First-principles data

| Formula | Space group | Functional | Remark | Result | measured |
|---|---|---|---|---|---|
| SnVTi | Pnma, no. 62 | DFT (r2SCAN) | - | E$_{f}$ -0.18 eV/atom | - |
| MoNbTi | P3m1, no. 156 | DFT (r2SCAN) | - | volume per atom 16.7 Å³ per atom | - |
| Be$_{3}$LiNa$_{2}$As$_{3}$ | P3m1, no. 156 | r²SCAN+rVV10 | - | volume per atom 17.5 Å³ per atom | - |
| ThCuKSe$_{3}$ | Cmcm, no. 63 | rev-vdW-DF2 | - | volume per atom 27.1 Å³ per atom | - |
| RuErSr$_{2}$O$_{6}$ | P2$_{1}$/c, no. 14 | DFT (PBE) | 4f levels left out | computed direct gap E$_{g}$^dir 0.58 eV | - |
| Pb8FeSi6O21 | C2/c | r²SCAN+U+rVV10 | - | volume per atom 16.4 Å³ per atom | - |
| CuBiS$_{2}$ | R-3m, no. 166 | hybrid DFT (HSE06) | - | computed direct gap E$_{g}$^dir 1.54 eV | CuBiS2 (Pnma): band gap = 1.65 eV |
| PbC$_{6}$Cl$_{2}$ | R-3m, no. 166 | r²SCAN+rVV10 | - | compression modulus 68 GPa | - |
| BaZrSe3 | Pnma | hybrid DFT (HSE06) | - | computed direct gap E$_{g}$^dir 1.37 eV | - |
| TaBiO$_{4}$ | I4$_{1}$/a, no. 88 | hybrid DFT (HSE06) | - | E$_{f}$ -2.18 eV/atom | - |
| Th$_{5}$Y$_{2}$O$_{13}$ | P1, no. 1 | DFT (r2SCAN) | - | E$_{f}$ -4.05 eV/atom | - |
| RuCoBaH$_{6}$ | Cc, no. 9 | DFT (r2SCAN) | - | maximum local magnetic moment 2.06 μB; μ$_{0M}$ 0.00 T; E(lowest non-FM order) − E(FM) -15 meV per magnetic atom | - |
| AlCu$_{4}$Zr | F-43m, no. 216 | DFT (r2SCAN) | - | rigidity modulus 47 GPa; Young's modulus E 128 GPa | - |
| HgSe | I4, no. 79 | hybrid DFT (HSE06) | - | computed VBM–CBM gap 2.49 eV | HgSe (F-43m): band gap = 0.0 eV (zero-gap material) |
| SrI$_{2}$ | R-3, no. 148 | r²SCAN+rVV10 | - | volume per atom 70.1 Å³ per atom | SrI2 (Pbca): volume = 41.45 Å³/atom (diffraction) |
| BeBO3 | P2/c | DFT (PBE) | - | E$_{f}$ -1.96 eV/atom | - |
| BaSrRu2O6 | P4/mmm | DFT (r2SCAN) | - | maximum local magnetic moment 1.19 μB; E(lowest non-FM order) − E(FM) 18 meV per magnetic atom | - |
| CrAsO$_{4}$ | I4$_{1}$md, no. 109 | r²SCAN+rVV10 | - | volume per atom 9.5 Å³ per atom | - |
| VTiO$_{4}$ | P2$_{1}$, no. 4 | r²SCAN+rVV10 | - | density ρ 4.45 g/cc; energy above the convex hull of competing phases 20 meV per atom; cohesive energy 6.55 eV/atom | - |
| TaCu$_{2}$PN$_{4}$ | Pc, no. 7 | r²SCAN+rVV10 | - | computed VBM–CBM gap 1.68 eV | - |
| MnPa2O6 | C2/c | PBE+U | - | maximum local magnetic moment 4.36 μB; μ$_{0M}$ 0.00 T; E(lowest non-FM order) − E(FM) -2 meV per magnetic atom | - |
| Cs4Pb9 | I4mm | DFT (PBE) | - | energy above the convex hull of competing phases 21 meV per atom | - |
| Mn$_{2}$TlCl$_{6}$ | Pc, no. 7 | DFT (r2SCAN) | - | maximum local magnetic moment 4.09 μB; μ$_{0M}$ 0.46 T; unsigned degree of spin polarisation at E$_{F}$ 100 %; E(lowest non-FM order) − E(FM) 33 meV per magnetic atom | - |
| RbK3Cl4 | Im-3m | PBE0 | - | computed direct gap E$_{g}$^dir 6.91 eV; density ρ 2.51 g/cc | K0.75Rb0.25Cl (alloy, rock salt, Fm-3m): density = 2.218 g/cm³ (300 K, X-ray density) |